DFT results

Task: estimate the PET-OMat-S (machine-learned potential) result for rhombohedral Al6BSb7 (space group R3m).
Answer: elastic constant C44 25.99 GPa, Hill-averaged Poisson ratio 0.266, Vickers hardness HV from an empirical formula 4.338 GPa, vL (polycrystal) 4.604 km s⁻¹, isotropic aggregate VS 2.599 km s⁻¹ and Debye temperature (elastic) 281.5 K

Q: What does PET-MAD-S 1.6 (machine-learned potential) give for tetragonal KLaCl4 (space group P4/mmm) (on the lattice of KLaBr4)?
A: The elastic constant C44 is 2.11 GPa and the Hill-averaged Poisson ratio is 0.275.

Task: estimate the rigid-ion Morse (force field) result for Sr4Si3O10 (space group I4/mmm).
Answer: elastic constant C44 84.72 GPa, Hill-averaged Poisson ratio 0.328, vL (polycrystal) 7.131 km s⁻¹, isotropic aggregate VS 3.609 km s⁻¹ and Debye temperature (elastic) 536.7 K

Task: estimate the MACE-MPA-0 (machine-learned potential) result for rhombohedral Hf5ZrSe3 (space group R3) (on the lattice of Hf5ZrS3).
Answer: elastic constant C44 107.9 GPa, Hill-averaged Poisson ratio 0.348, vL (polycrystal) 5.290 km s⁻¹, isotropic aggregate VS 2.551 km s⁻¹ and Debye temperature (elastic) 318.5 K

Task: estimate the PET-OMat-S (machine-learned potential) result for trigonal Co2Ga2Sn (space group P-3m1).
Answer: elastic constant C44 41.29 GPa, Hill-averaged Poisson ratio 0.322, vL (polycrystal) 4.815 km s⁻¹, isotropic aggregate VS 2.467 km s⁻¹ and Debye temperature (elastic) 331.0 K

Task: estimate the PET-OMat-S (machine-learned potential) result for rhombohedral In3Al2P5 (space group R3m).
Answer: elastic constant C44 31.81 GPa, Hill-averaged Poisson ratio 0.272, Vickers hardness HV from an empirical formula 5.432 GPa, vL (polycrystal) 5.487 km s⁻¹, isotropic aggregate VS 3.071 km s⁻¹ and Debye temperature (elastic) 352.4 K

Q: What does SevenNet-0 (machine-learned potential) give for trigonal Ir5Ru7 (space group P3m1)?
A: The elastic constant C44 is 54.13 GPa, the Hill-averaged Poisson ratio is 0.418, the vL (polycrystal) is 4.825 km s⁻¹, the isotropic aggregate VS is 1.807 km s⁻¹ and the Debye temperature (elastic) is 251.8 K.

Task: estimate the SevenNet-0 (machine-learned potential) result for Mn2Ru4SiGe (space group P4/mmm) (on the lattice of Mn2Co4SiGe).
Answer: elastic constant C44 113.3 GPa, Hill-averaged Poisson ratio 0.413, vL (polycrystal) 7.059 km s⁻¹, isotropic aggregate VS 2.717 km s⁻¹ and Debye temperature (elastic) 407.1 K

Q: What does DFT (PBEsol) give for tetragonal MnAu5Sb (space group P4/mmm)?
A: The elastic constant C44 is 32.42 GPa, the Hill-averaged Poisson ratio is 0.400, the vL (polycrystal) is 3.283 km s⁻¹, the isotropic aggregate VS is 1.342 km s⁻¹ and the Debye temperature (elastic) is 169.8 K.

Task: estimate the DFT (r2SCAN) result for PdGa (space group Pm-3m).
Answer: elastic constant C44 44.53 GPa, Hill-averaged Poisson ratio 0.411, vL (polycrystal) 4.380 km s⁻¹, isotropic aggregate VS 1.704 km s⁻¹ and Debye temperature (elastic) 235.4 K

Q: What does EAM (force field) give for tetragonal Ti2CoAl5 (space group P4/mmm)?
A: The elastic constant C44 is 49.70 GPa, the Hill-averaged Poisson ratio is 0.319, the vL (polycrystal) is 6.181 km s⁻¹, the isotropic aggregate VS is 3.188 km s⁻¹ and the Debye temperature (elastic) is 421.7 K.

Q: What does EAM (force field) give for rhombohedral CoPd2Pt4 (space group R3m)?
A: The elastic constant C44 is 58.98 GPa, the Hill-averaged Poisson ratio is 0.381, the vL (polycrystal) is 4.473 km s⁻¹, the isotropic aggregate VS is 1.964 km s⁻¹ and the Debye temperature (elastic) is 271.5 K.

Q: What does PET-MAD-S 1.6 (machine-learned potential) give for NaCaYF6 (space group P3)?
A: The elastic constant C44 is 53.52 GPa, the Hill-averaged Poisson ratio is 0.266, the vL (polycrystal) is 6.150 km s⁻¹, the isotropic aggregate VS is 3.475 km s⁻¹ and the Debye temperature (elastic) is 501.2 K.

Task: estimate the MACE-MPA-0 (machine-learned potential) result for trigonal MgZn5S3Te3 (space group P3m1).
Answer: elastic constant C44 10.70 GPa, Hill-averaged Poisson ratio 0.369, vL (polycrystal) 3.670 km s⁻¹, isotropic aggregate VS 1.669 km s⁻¹ and Debye temperature (elastic) 190.4 K

Task: estimate the PET-MAD-S 1.6 (machine-learned potential) result for tetragonal CaCu4Sb2 (space group P42/mnm).
Answer: elastic constant C44 29.93 GPa, Hill-averaged Poisson ratio 0.371, vL (polycrystal) 3.923 km s⁻¹, isotropic aggregate VS 1.776 km s⁻¹ and Debye temperature (elastic) 227.2 K

Task: estimate the MACE-MPA-0 (machine-learned potential) result for trigonal La2Ga2ZnCd (space group P-3m1).
Answer: elastic constant C44 41.07 GPa, Hill-averaged Poisson ratio 0.220, vL (polycrystal) 3.738 km s⁻¹, isotropic aggregate VS 2.240 km s⁻¹ and Debye temperature (elastic) 255.1 K

Q: What does DFT (r2SCAN) give for HfZr5O6 (space group P-62m)?
A: The elastic constant C44 is 138.9 GPa, the Hill-averaged Poisson ratio is 0.245, the vL (polycrystal) is 6.975 km s⁻¹, the isotropic aggregate VS is 4.051 km s⁻¹ and the Debye temperature (elastic) is 571.8 K.

Q: What does EAM (force field) give for trigonal Cu5Al3 (space group P3m1)?
A: The elastic constant C44 is 20.37 GPa, the Hill-averaged Poisson ratio is 0.384, the vL (polycrystal) is 4.219 km s⁻¹, the isotropic aggregate VS is 1.831 km s⁻¹ and the Debye temperature (elastic) is 256.9 K.

Task: estimate the rev-vdW-DF2 result for rock-salt ZrN.
Answer: elastic constant C44 121.7 GPa, Hill-averaged Poisson ratio 0.250, vL (polycrystal) 8.040 km s⁻¹, isotropic aggregate VS 4.641 km s⁻¹ and Debye temperature (elastic) 669.9 K
Measurements on it find a C44 of 138 GPa (295 K, neutron scattering), a Poisson's ratio of 0.25 and a Debye temperature of 515 K (calorimetric, heat capacity).

Task: estimate the DFT (PBEsol) result for tetragonal CdHg4Te5 (space group I-4).
Answer: elastic constant C44 20.60 GPa, Hill-averaged Poisson ratio 0.348, vL (polycrystal) 2.853 km s⁻¹, isotropic aggregate VS 1.377 km s⁻¹ and Debye temperature (elastic) 141.5 K

Task: estimate the PET-OMAD-S (machine-learned potential) result for trigonal Hg3Se2Te (space group P31m).
Answer: elastic constant C44 10.31 GPa, Hill-averaged Poisson ratio 0.378, vL (polycrystal) 2.771 km s⁻¹, isotropic aggregate VS 1.227 km s⁻¹ and Debye temperature (elastic) 131.7 K

Q: What does PET-OMAD-S (machine-learned potential) give for RbZnSeH (space group R-3m)?
A: The elastic constant C44 is 23.05 GPa, the Hill-averaged Poisson ratio is 0.262, the vL (polycrystal) is 3.619 km s⁻¹, the isotropic aggregate VS is 2.057 km s⁻¹ and the Debye temperature (elastic) is 241.3 K.

Task: estimate the hybrid DFT (HSE06) result for SrCrSi4O10 (space group P4/ncc).
Answer: elastic constant C44 21.50 GPa, largest single-site spin moment (m_max) 3.242 μ_B, Hill-averaged Poisson ratio 0.325, vL (polycrystal) 6.828 km s⁻¹, isotropic aggregate VS 3.479 km s⁻¹ and Debye temperature (elastic) 485.1 K

Q: What does PET-OMat-S (machine-learned potential) give for rhombohedral MgZnIn4Se8 (space group R3m)?
A: The elastic constant C44 is 10.41 GPa, the Hill-averaged Poisson ratio is 0.380, the vL (polycrystal) is 3.559 km s⁻¹, the isotropic aggregate VS is 1.566 km s⁻¹ and the Debye temperature (elastic) is 176.5 K.